Computed values

Compound  Symmetry  System  measured  Theory  Remark  Average volume per atom [Å3/atom]
In₃PtLa  I4mm  (001)-plane biaxial strain: +2%  -  PET-OMAD-S (machine-learned potential)  doubtful: it relaxed to a cell whose proportions differ from the given one's by over 8%  24.6
La3Tl2Ga  P-3m1  -  -  mBEEF  -  29.2
Y₂SiTe  C2/m  -  -  DFT (PBEsol)  -  26.1
InPd₃  Pm-3m  -1% uniaxial strain parallel to [001]  -  DFT (r2SCAN)  -  16.0
sulfur(VI) oxide (SO₃)  P2₁/c  (001)-plane biaxial strain: +0.75%  unstrained SO3 (P21/c): volume 13.78 Å³/atom (diffraction)  r²SCAN+rVV10  -  12.8
Sr2Sc2O5  P4/mmm  -  -  BLYP  -  15.2
NbZr₃Hf₂N₆  P-62m  -  -  SevenNet-l3i5 (machine-learned potential)  -  11.8
AgSrSi  I-4m2  -  -  DFT (PBEsol)  -  24.3
AlCoNiTi  F-43m  under 8 GPa  -  DFT (r2SCAN)  -  11.8
NiCoZrHf  Amm2  (001)-plane biaxial strain: -2%  -  DFT (r2SCAN)  -  15.7
GaPtCoTi  I-4m2  -  -  MACE-MPA-0 (machine-learned potential)  -  13.9
TaPO5  P4/nmm  -  TaPO5 (P21/c): volume 14.08 Å³/atom (diffraction)  DFT (r2SCAN)  -  11.9